## monoclinic Zr3AsTe3 (space group P2_1/m, #11)
PBEsol results
volume: 24.9 Å³/atom

## tetragonal Cu3Te2 (space group P4mm, #99)
r2SCAN results
volume: 19.6 Å³/atom

## L12 YAl3 (space group Pm-3m, #221)
r2SCAN results
volume: 19.1 Å³/atom

## orthorhombic CsGdHgTe3 (space group Cmcm, #63)
r2SCAN+rVV10 results
volume: 37.1 Å³/atom

## trigonal K2BaBi3O9 (space group P-3m1, #164)
r2SCAN results
volume: 15.2 Å³/atom

## orthorhombic Cu2ZnIn2S5 (space group C222_1, #20)
r2SCAN results
volume: 20.9 Å³/atom

## orthorhombic La6InSi2 (space group Immm, #71)
r2SCAN results
volume: 31.5 Å³/atom

## orthorhombic LuCrO3
r2SCAN+U results
volume: 10.6 Å³/atom

## zinc-blende InP (space group F-43m)
HSE06+D3 results
volume: 24.8 Å³/atom
measured: volume = 25.27 Å³/atom (diffraction)

## monoclinic Sr3WN4 (space group C2/c, #15)
r2SCAN+rVV10 results
volume: 18.7 Å³/atom

## rhombohedral GaGeO2 (space group R-3m, #166)
r2SCAN results
volume: 11.8 Å³/atom

## hexagonal Nb4GaC2 (space group P6_3/mmc, #194)
PBEsol results
volume: 14.0 Å³/atom